We ran RPBE on Ag₄AuCuSn₆ (space group No. 148) (remark: doubtful: it includes the strain energy of another functional's geometry) and found that its energy of mixing ΔE_mix (reference states: Au₅CuSn₆ and Ag₅CuSn₆, both in space group R3̄) is 2.181 meV per atom.
When a CoCu₃(110) slab (space group No. 225) (6.1 Å thick film) is calculated with PBE, the net magnetization is 0.41 Bohr magnetons per atom.
When the (010) surface of In2AlP2Sb (space group Imm2) (10.6 Å film) is calculated with r2SCAN, the E_vac − E_CBM is 4.21 eV.
We ran PBEsol on an ordered Ta₀.₅Nb₀.₅(110) slab (space group No. 221) (11.6 Å thick film) and found that its work function φ is 4.72 eV.
We ran PBE on NaLi₂Bi₃S₆ (space group No. 12) and found that its CBM effective mass is 0.26 m₀.
When a tungsten substitutional in bcc tantalum metal (site fraction 1/32) is calculated with revPBE (remark: doubtful: it includes the strain energy of another functional's geometry), the substitutional energy is -0.20 eV.
When the (110) surface of rock-salt RbBr (space group Fm-3m) (19.4 Å film) is calculated with PBEsol, the γ_surf is 0.21 J m⁻².
When In4AlGa3O12 (space group R3) is calculated with PBE (remark: doubtful: the cell and its end members may not have kept one structure), the energy of mixing ΔE_mix (reference states: InAlO₃ and InGaO₃, both in space group R3c) is 3.568 meV per atom.
When a phosphorus dopant on a carbon site in Na₂PdC₂ (space group No. 164) (site fraction 1/12) is calculated with PBE, the theoretical largest gap near EF is 0.604 eV and the theoretical E_gap (HOMO-LUMO) is 0.000 eV. In experiments on undoped Na2PdC2 (P-3m1), the smallest direct gap is 2.09 eV (powder, diffuse reflectance).
We ran r2SCAN on Cd₅ZnSe₃Te₃ (space group No. 8) and found that its cell volume per atom is 30.9 Å3/atom.
When a nitrogen dopant on an oxygen site (site 1 of 2) in Li₂ZrWO₆ (space group No. 146) (with 16.7% nitrogen) is calculated with PBE, the net spin magnetization integrated over the cell is 1 μB and the largest atomic spin magnetic moment is 0.479 μB.
We ran rev-vdW-DF2 on MgGeTi2O6 (space group R3) and found that its cell volume per atom is 11.1 Å3/atom.
We ran r2SCAN on a face-centered cubic cobalt metal(111) slab (4.1 Å thick film) and found that its theoretical bandgap is 0.00 eV. When bulk Co (A1, Fm-3m) is measured, the band gap is 0 eV (metallic, no gap).
When a neutral monovacancy (site 2 of 2) in elemental silicon-XII (32-atom simulation cell, with respect to the elemental phases) is calculated with PBE, the E_form is 2.63 eV.
When a K₄HgP₂(112̄0) slab (space group No. 166) (14.0 Å thick film) is calculated with PBEsol, the ionization potential (IP) is 2.80 eV.
We ran PBE+D3(BJ) on an isolated sheet of BiSbSeTe₂ (space group No. 10) (number of layers: 1) and found that its E_vac − E_CBM is 4.34 eV.
When YGe₂NbO₈ (space group No. 82) is calculated with PBEsol, the theoretical largest gap near EF is 2.873 eV and the theoretical E_gap (HOMO-LUMO) is 2.873 eV.
We ran HSE06 on a (001) slab of caesium triiodide (CsI₃) (space group No. 62) (5.2 Å thick film) and found that its theoretical bandgap is 3.01 eV. Experiment gives bulk CsI3 (Pnma) a band gap of 1.79 eV (single crystal).
We ran PET-OMat-S (machine-learned potential) on Fe2SnSi (space group P-6m2) and found that its bulk modulus K is 132 GPa.
We ran PBE+D3(BJ) on the (11-20) surface of SnGe (space group P63mc) (4.3 Å film, hydrogen-capped) and found that its ionization potential (IP) is 5.32 eV.
We ran LDA on a Ti₃CN₂(101̄0) slab (space group No. 164) (7.9 Å thick film) and found that its work function φ is 4.12 eV.
When a slab cut parallel to the (110) plane of indium(III) phosphide (InP) (ca. 13 Å thick) is calculated with PBE, the a-axis lattice constant is 4.205 Å, the lattice constant b is 5.947 Å, the average nearest-neighbor distance is 2.556 Å and the z_max − z_min of the atomic positions is 11.02 Å.
We ran HSE06 on ordered Sn₀.₁₂₅Si₀.₈₇₅ (space group No. 115) and found that its theoretical largest gap near EF is 0.883 eV and its theoretical E_gap (HOMO-LUMO) is 0.883 eV.
We ran r2SCAN+rVV10 on a neutral tungsten monovacancy in ordered W₀.₅Mo₀.₅STe (space group No. 187) (24-atom host supercell) (remark: doubtful: the moment doesn't fit the electron count, so bands are partly filled on this k-mesh) and found that its net spin magnetization integrated over the cell is 1.411 μB and its largest atomic spin magnetic moment is 0.153 μB.